Simulation summary

| Crystal | Space group | System | Functional | Result | measured |
|---|---|---|---|---|---|
| MnV3Fe4Co4Si4 | #215 | - | PET-OMat-S (machine-learned potential) | bulk modulus 225 GPa | - |
| SnS(0 1 0) surface | #62 | thickness t = 8.0 Å | DFT-PBE | calculated band gap 1.13 eV | bulk SnS (Pnma): band gap 1.01 eV (powder, diffuse reflectance spectroscopy) |